DFT results

Calculations on a lead atom occupying an aluminum lattice site in orthorhombic In₃AlAsSb₃ [Amm2, No. 38] (1 in 4) with r²SCAN yield an a of 4.529 Å, a lattice parameter b of 9.047 Å, a lattice parameter c of 12.79 Å, a mean dopant-site bond length (CN = 4) of 2.951 Å and a volume change per atom of 2.455 %. With r²SCAN, we obtain for tetragonal Al₂TeSe₄ [I4/m, No. 87] an a of 7.686 Å and a lattice parameter c of 6.365 Å. Calculations on a nanosheet of Zr₂VSe₆ with r²SCAN yield an a of 6.400 Å and a thickness between the outermost atoms of 3.103 Å. With r²SCAN, we obtain for rhombohedral Zn₇S₆Te [R3m, No. 160] an a of 3.885 Å and a lattice parameter c of 66.68 Å. Experiment gives WO3 (P21/c) a = 7.297, b = 7.528, c = 7.68 Å (monoclinic, powder, P21/n setting, XRD Rietveld refinement, on the paper's own axes). Calculations on monoclinic WO3 [P21/c] with GGA-PBEsol yield an a of 7.627 Å, a lattice parameter b of 7.507 Å, a lattice parameter c of 10.78 Å and a β (conventional cell) of 134.8 deg. With GGA-PBEsol, we obtain for a phosphorus atom occupying an oxygen lattice site (site 1 of 3) in monoclinic WAlO₄ [C2/m, No. 12] (6.25% P) an a of 9.750 Å, a lattice parameter b of 5.698 Å, a lattice parameter c of 4.875 Å, a mean dopant-site bond length (CN = 3) of 2.307 Å and a volume change per atom of 12.37 %. With r²SCAN, we obtain for ZrCu3 [C2/m] an a of 8.525 Å, a lattice parameter b of 4.922 Å and a lattice parameter c of 8.607 Å. Calculations on hexagonal Pd₂Sn [P-62m, No. 189] with r²SCAN yield an a of 7.402 Å and a lattice parameter c of 3.222 Å. With r²SCAN, we obtain for tetragonal Fe₂PtPdNi₄ [P4/mmm, No. 123] an a of 3.662 Å and a lattice parameter c of 7.266 Å. With r²SCAN, we obtain for monoclinic KAl₂NbO₆ [C2/c, No. 15] an a of 8.795 Å, a lattice parameter b of 11.55 Å and a lattice parameter c of 6.143 Å. Calculations on a nickel atom occupying an iron lattice site in rhombohedral FeRh₄Si₂ [R-3m, No. 166] (1 in 4) with r²SCAN yield an a of 4.059 Å, a lattice parameter c of 19.95 Å, a mean dopant-site bond length (CN = 8) of 2.487 Å and a volume change per atom of -0.534 %. Calculations on Zn substituting for Ge in YFeGe [I4/mmm] (1 in 10) with GGA-PBEsol yield an a of 4.017 Å, a lattice parameter c of 13.28 Å, a mean dopant-site bond length (CN = 4) of 2.485 Å and a volume change per atom of 0.219 %. With r²SCAN, we obtain for tetragonal SnTe₃ [P4/nmm, No. 129] an a of 4.425 Å, a lattice parameter c of 13.21 Å, a crystal density of 6.441 g cm⁻³, an avg. NN distance rNN of 3.094 Å and a shortest interatomic contact of 3.059 Å. Calculations on monoclinic LaAu₇Zn₅ [C2, No. 5] with r²SCAN yield an a of 10.56 Å, a lattice parameter b of 9.159 Å and a lattice parameter c of 5.264 Å. Calculations on a chlorine atom occupying a selenium lattice site (site 1 of 4) in monoclinic TaWS₂Se₂ [Pm, No. 6] (1 in 8) with r²SCAN+D3(BJ) yield an a of 5.717 Å, a lattice parameter b of 3.301 Å, a lattice parameter c of 12.42 Å, a mean dopant-site bond length (CN = 3) of 2.481 Å and a volume change per atom of -2.410 %. With r²SCAN, we obtain for BaScAs [P4/nmm] an a of 4.349 Å and a lattice parameter c of 10.75 Å. With r²SCAN, we obtain for V substituting for W in β-WB [Cmcm] (1 in 14) an a of 3.158 Å, a lattice parameter b of 8.418 Å, a lattice parameter c of 3.086 Å, a mean dopant-site bond length (CN = 7) of 2.315 Å and a volume change per atom of -0.858 %. With r²SCAN, we obtain for ZrInN2 [P4/nmm] an a of 3.233 Å, a lattice parameter c of 9.487 Å, a crystal density of 7.837 g cm⁻³, an avg. NN distance rNN of 2.288 Å and a mean nearest-neighbour (NN) distance of zirconium for a coordination number of 6 of 2.321 Å. With r²SCAN, we obtain for a rhodium atom occupying a tin lattice site (6-fold site) in hexagonal Pt₂Sn₃ [P6₃/mmc, No. 194] (5.56% Rh) an a of 4.360 Å, a lattice parameter c of 12.94 Å, a mean dopant-site bond length (CN = 6) of 2.910 Å and a volume change per atom of -1.319 %. With r²SCAN, we obtain for a selenium atom occupying an oxygen lattice site (next to 3 Ca and 3 Sr) in trigonal SrCa₂O₃ [P-3m1, No. 164] (1 in 12) an a of 3.560 Å, a lattice parameter c of 8.747 Å, a mean dopant-site bond length (CN = 6) of 2.720 Å and a volume change per atom of 6.754 %. Calculations on a nitrogen atom occupying a sulfur lattice site (site 3 of 5) in trigonal ZrSn₃S₅Se₃ [P3m1, No. 156] (1 in 15) with r²SCAN+D3(BJ) yield an a of 3.715 Å, a lattice parameter c of 23.75 Å, a mean dopant-site bond length (CN = 3) of 2.066 Å and a volume change per atom of -2.361 %. With GGA-PBEsol, we obtain for hexagonal ZrMn₆AlSn₅ [P-6m2, No. 187] an a of 5.266 Å and a lattice parameter c of 8.735 Å. With r²SCAN, we obtain for tetragonal TiRu₂Al [P4/mmm, No. 123] an a of 3.035 Å and a lattice parameter c of 6.024 Å. With r²SCAN, we obtain for orthorhombic Sr₇Pd₂Ag₂ [Imm2, No. 44] an a of 4.407 Å, a lattice parameter b of 16.78 Å and a lattice parameter c of 10.36 Å. With r²SCAN, we obtain for a platinum atom occupying a titanium lattice site in trigonal TiPdGe [P31m, No. 157] (1 in 9) an a of 6.567 Å, a lattice parameter c of 3.744 Å, a mean dopant-site bond length (CN = 11) of 2.851 Å and a volume change per atom of -0.063 %. With r²SCAN+D3(BJ), we obtain for orthorhombic VS₂ [Cmcm, No. 63] an a of 3.171 Å, a lattice parameter b of 5.492 Å, a lattice parameter c of 11.92 Å, a crystal density of 3.682 g cm⁻³, an avg. NN distance rNN of 2.351 Å and a mean nearest-neighbour (NN) distance of vanadium for a coordination number of 6 of 2.351 Å. With r²SCAN, we obtain for a silver atom occupying a rhodium lattice site (site 5 of 7) in trigonal RhCo [P3m1, No. 156] (4.76% Ag) an a of 2.637 Å, a lattice parameter c of 29.21 Å, a mean dopant-site bond length (CN = 12) of 2.674 Å and a volume change per atom of 0.631 %. With HSE, we obtain for monoclinic ordered PbSe₀.₅Te₀.₅ [P2/m, No. 10] an a of 7.769 Å, a lattice parameter b of 4.485 Å, a lattice parameter c of 11.00 Å, a crystal density of 8.071 g cm⁻³, an avg. NN distance rNN of 3.139 Å and a β (conventional cell) of 90.09 deg. With r²SCAN, we obtain for a gallium atom occupying a magnesium lattice site in tetragonal MgCu₂Zn₄ [I4/mmm, No. 139] (1 in 4) an a of 6.359 Å, a lattice parameter c of 4.914 Å, a mean dopant-site bond length (CN = 20) of 3.121 Å and a volume change per atom of -0.021 %. Measurements on Co (Fm-3m) find a = 3.55 Å (β, fcc). With r²SCAN, we obtain for Co [Fm-3m] an a of 3.515 Å. Calculations on an aluminum atom occupying a manganese lattice site in orthorhombic Ca₃Mn₂O₇ [Cmc2₁, No. 36] (12.5% Al) with r²SCAN (remark: not the ground state) yield an a of 19.29 Å, a lattice parameter b of 5.240 Å, a lattice parameter c of 5.238 Å, a mean dopant-site bond length (CN = 6) of 1.892 Å and a volume change per atom of -0.346 %. With r²SCAN, we obtain for a strontium atom occupying a calcium lattice site in hexagonal Ca₂NI [P6₃/mmc, No. 194] (1 in 16) an a of 3.818 Å, a lattice parameter c of 14.60 Å, a mean dopant-site bond length (CN = 3) of 2.611 Å and a volume change per atom of 1.281 %.